Ag2AlTi (P4/mmm) (on the lattice of TiCu2Al) was studied in rMS-RPBEl, where its calculated energy band gap equals 0.00 eV.
Within DFT-r2SCAN, Hg6SSe6Sn2Te (Imm2) is found to have a calculated energy band gap of 0.00 eV.
IrO6Sr3 (Fm-3m) was studied in DFT-r2SCAN, where its calculated energy band gap equals 0.34 eV.
Within HSE06+D3(BJ), C4H2N2O4 (P21/c) (at 1.5 GPa) is found to have a calculated energy band gap of 3.74 eV.
Ca3GeO (Imma) (-1% uniaxial strain along [100]) was studied in DFT-PBEsol, where its calculated energy band gap equals 0.00 eV. In experiments on Ca3GeO (Imma), the optical gap is 0.8 eV (from a Tauc plot for a direct gap, at room temperature, by diffuse reflectance, on a pressed powder).
Cu3Ge (I4/mmm) was studied in DFT-HSE06, where its calculated energy band gap equals 0.00 eV.
Within DFT-r2SCAN, BiFO (R-3m) (at 9 GPa) is found to have a calculated energy band gap of 3.27 eV. In the lab, BiFO (P4/nmm) at ambient pressure shows a band gap of 3.6 eV (direct).
CInSc2Sn (P4/mmm) was studied in DFT-HSE06, where its calculated energy band gap equals 0.00 eV.
Within mBEEF, Ni4Y3Zn2 (C2/m) is found to have a calculated energy band gap of 0.00 eV.
FeGaNi2 (P4/mmm) (at 7.5 GPa) was studied in PBEsol+SOC, where its calculated energy band gap equals 0.00 eV.
Within DFT-HSE06, Bi2O2S (Pnnm) (at 6 GPa) is found to have a calculated energy band gap of 1.54 eV.
Within DFT-HSE06, Fe13Ge3 (Pm-3m) (+1.5% uniaxial strain along [110]) is found to have a calculated energy band gap of 0.00 eV.
Within GW (G0W0@r2SCAN), C5H6N2O5 (P-1) (at 4 GPa) is found to have a calculated energy band gap of 4.69 eV.
PtAg2CuIn2 (P3m1) was studied in HSE12s, where its calculated energy band gap equals 0.00 eV.
Within PBEsol+U+SOC, BLuPRu2 (Cmcm) is found to have a calculated energy band gap of 0.00 eV.
CdO6SrTaY (F-43m) was studied in B3LYP, where its calculated energy band gap equals 3.84 eV.